Computed values

Calculations on F9 K3 Ti2 in C2 with PBE0 yield a band gap by PBE0 of 3.87 eV.

With r²SCAN, we obtain for MoOsIr in P21/m a bulk modulus of 362 GPa.

With r²SCAN, we obtain for H2 P2 Si1 in Fdd2 a volume of 16.3 Å³ per atom.

With r²SCAN, we obtain for Fe1 Ir3 Y2 in P6_3/mmc a density of 12.78 g/cm³, a cohesive energy of 6.46 eV/atom and a states at Fermi level of 0.603 per eV per atom.

Calculations on C15 LaPt2 in Fd-3m with r²SCAN yield a volume of 19.9 Å³ per atom. When LaPt2 (Fd-3m) is measured, the volume is 19.63 Å³/atom (diffraction).

Calculations on Ba1 Si2 in P6/mmm with r²SCAN yield a formation energy of -0.39 eV per atom. When Ba1 Si2 (Pnma) is measured, the formation enthalpy is -36.6 kcal/mol (298 K).

With r²SCAN+U, we obtain for SrFeScO4 in C2/m a density of 4.98 g/cm³ and an energy above competing phases of 73 meV/atom.

Calculations on Au4 F1 O8 Rb5 in Pmmm with r²SCAN yield a volume of 17.4 Å³ per atom.